Simulation summary

We ran r2SCAN+rVV10 on TaW3Se8 (P-6m2) and found that its mean atomic volume is 21.1 A^3/atom.

We ran HSE06 on MnReB8 (P2/m) and found that its density of states N(E) averaged over approximately E_F ± 0.2 eV is 0.125 states/eV per atom, its spin polarization ratio near the Fermi energy is 22.67 % and its maximum atom-resolved spin moment is 1.697 μB.

When ScTiHf2Pd12 (I4/mmm) is calculated with r2SCAN, the a is 5.598 Å, the c is 15.82 Å, the density is 11.57 g/cc, the nearest-neighbor distance averaged over all atoms is 2.781 Å, the distance from hafnium to the closest atom in its first coordination shell is 2.794 Å and the d_max from Hf to its first coordination shell is 2.817 Å.

When rhombohedral silver bismuth selenide (R-3m) is calculated with r2SCAN, the optical transition energy (median) is 2.620 eV.

We ran PBEsol on WPd2NiGe2 (P-4m2) (at 6 GPa) and found that its calculated E_gap is 0.00 eV.

When ZrPt3Ge2Si2 (Pm) is calculated with HSE06, the density of states N(E) averaged over approximately E_F ± 0.2 eV is 0.250 states/eV per atom.

When Sr2FeAsO6 (I4/m) (spins alternating (001) planes) is calculated with HSE06, the calculated E_gap is 3.29 eV.

When RbTlCu2F6 (I422) (at 4 GPa) is calculated with MS0, the density of states N(E) averaged over approximately E_F ± 0.2 eV is 0.317 states/eV per atom.

When CuGe2As3 (Cc) (at 1.5 GPa) is calculated with MACE-MPA-0 (machine-learned potential), the mean atomic volume is 21.9 A^3/atom.

We ran AM05 on ScPdSn (P-62m) (+2% uniaxial strain along [0001]) and found that its calculated E_gap is 0.00 eV.

When Mn3Co4Ge (Fmmm) is calculated with PBEsol (remark: doubtful: it relaxed to a cell whose proportions differ from the given one's by over 8%), the mean atomic volume is 11.2 A^3/atom.

When CsRbPtCl4Br2 (I-4m2) is calculated with PBEsol, the bulk modulus is 12 GPa.

We ran PBEsol on Sn3Ge7Si2 (Cm) (+1% biaxial strain in the (010) plane) and found that its density of states N(E) averaged over approximately E_F ± 0.4 eV is 0.162 states/eV per atom, its elastic strain energy is 1.816 meV per atom and its avg. in-plane stress (+ = tension) is 1.140 GPa.

When KNaCu2TeSe (P-3m1) (+3.6% shear strain between [11-20] and [1-100]) is calculated with HSE06, the calculated E_gap is 0.73 eV.

We ran PET-OMat-S (machine-learned potential) on SnTaO3 (C2) (+0.8% biaxial strain in the (100) plane) and found that its mean atomic volume is 17.5 A^3/atom. In the lab, unstrained SnTaO3 (Pm-3m) shows a volume of 11.68 Å³/atom (diffraction).

We ran HSE06 on high-temperature cubic Ni3Sn (at 8 GPa) and found that its density of states N(E) averaged over approximately E_F ± 0.2 eV is 0.412 states/eV per atom and its mean carrier speed at the Fermi energy is 7.967 10⁵ m/s.

We ran PBEsol on TaNbPt (Fmmm) and found that its density of states N(E) averaged over approximately E_F ± 0.2 eV is 0.841 states/eV per atom, its isotropic shear modulus μ (Hill approximation) is 100.5 GPa, its Young's modulus E in the Hill approximation is 264.6 GPa, its Poisson's ratio (Hill) is 0.317, its speed of sound (longitudinal, polycrystalline) is 5.000 km s⁻¹ and its speed of sound (shear waves, polycrystal) is 2.589 km s⁻¹.

When Sn3Cd2SeTe4 (R3m) is calculated with PET-MAD-S 1.6 (machine-learned potential), the wavenumber of the lowest-lying optical phonon at the Brillouin zone centre (negative if imaginary) is 24.68 cm^-1.

When V5MnFe4 (P4/mmm) is calculated with MACE-MPA-0 (machine-learned potential), the mean atomic volume is 11.8 A^3/atom.

We ran HSE06 on PdSiS (Pca21) and found that its mean atomic volume is 16.1 A^3/atom.

We ran r2SCAN on Au2ZnGa3 (P-4m2) and found that its density of states N(E) averaged over approximately E_F ± 0.4 eV is 0.323 states/eV per atom.

When Hf2TaSi2Ge (Cmmm) is calculated with PET-MAD-S 1.6 (machine-learned potential) (remark: without LO-TO splitting), the highest-frequency Γ mode without LO–TO splitting is 351 cm^-1.

When SnZrO3 (P4mm) is calculated with rSCAN, the calculated E_gap is 1.57 eV.

When chalcopyrite copper gallium sulfide (-3% uniaxial strain along [110], other dimensions held) is calculated with PBEsol+D3, the hole effective mass (harmonic mean over directions) is 0.395 mₑ. In the lab, unstrained CuGaS2 (I-42d) shows a hole mass of 0.69 m_e (single crystal, Hall-effect analysis).

We ran rMS-RPBEl on Ti3AuIn2 (P4/mmm) (-3% biaxial strain in the (001) plane) and found that its density of states N(E) averaged over approximately E_F ± 0.2 eV is 0.922 states/eV per atom and its avg. in-plane stress (+ = tension) is -4.601 GPa.

When TaSb (P213) is calculated with r2SCAN, the mean atomic volume is 19.9 A^3/atom.

We ran r2SCAN0 on LiVRuSi (F-43m) and found that its calculated E_gap is 1.87 eV.

When NaFeHfTe4 (Cm) is calculated with r2SCAN (remark: doubtful), the density is 6.339 g/cc, the nearest-neighbor distance averaged over all atoms is 2.797 Å, the a is 16.37 Å, the b is 3.933 Å, the c is 6.643 Å and the lattice parameter β (conventional cell) is 109.9 degrees.

When CoMn (P3m1) is calculated with MS-PBEl, the density of states N(E) averaged over approximately E_F ± 0.2 eV is 0.957 states/eV per atom, the mean carrier speed at the Fermi energy is 2.916 10⁵ m/s, the spin polarization ratio near the Fermi energy is -15.89 % and the maximum atom-resolved spin moment is 1.591 μB.

When Mn2Fe3Zn3 (Pmmm) is calculated with r2SCAN, the density is 7.619 g/cc, the nearest-neighbor distance averaged over all atoms is 2.582 Å, the a is 3.563 Å, the b is 3.736 Å, the c is 7.754 Å and the avg. NN distance at the Zn site (12 neighbors) is 2.638 Å.

We ran PBEsol on Co3AgPd2Sb6 (R-3) and found that its density of states N(E) averaged over approximately E_F ± 0.4 eV is 0.621 states/eV per atom.

When Ba5SnS6 (C2/m) (+1.5% biaxial strain in the (100) plane) is calculated with HSE06, the d_max from Ba to its first coordination shell is 3.276 Å and the strain perpendicular to the (100) plane is -1.439 %.